Task: estimate the r2SCANh result for MgCd16Be7O24 (space group Pm).
Answer: formation energy -1.7 eV/atom

Q: What does DFT (r2SCAN) give for Cr5SiB2 (space group I4/mcm)?
A: The formation energy is -0.3 eV/atom.

Task: estimate the r2SCAN+rVV10 result for Tl4SiS4 (space group Cc).
Answer: formation energy -0.6 eV/atom

Task: estimate the DFT (r2SCAN) result for TaNbAl6 (space group P4/mmm).
Answer: formation energy -0.4 eV/atom

Task: estimate the optB86b-vdW result for rhombohedral antimony telluride (space group R-3m).
Answer: formation energy -0.1 eV/atom
Experimentally, Sb2Te3 (R-3m) has a formation enthalpy of -59.05 kJ/mol (powder, 298 K, EMF with glycerol electrolyte).

Q: What does hybrid DFT (HSE06) give for La8RuV7O32 (space group P1)?
A: The formation energy is -3.0 eV/atom.

Q: What does DFT (r2SCAN) give for zircon-type scandium phosphate (space group I41/amd)?
A: The formation energy is -3.2 eV/atom.

Task: estimate the DFT (r2SCAN) result for ScTiAs2 (space group P4/mmm) (no spin).
Answer: formation energy -1.2 eV/atom

Task: estimate the DFT (r2SCAN) result for Bi17W3O34 (space group P1).
Answer: formation energy -1.5 eV/atom

Task: estimate the r2SCAN+rVV10 result for Pt11ZrS24 (space group R-3).
Answer: formation energy -0.5 eV/atom

Q: What does DFT (r2SCAN) give for Hf2Ti3Ga4 (space group Cmcm)?
A: The formation energy is -0.5 eV/atom.

Task: estimate the r2SCANh result for zircon-type LuCrO4.
Answer: formation energy -2.7 eV/atom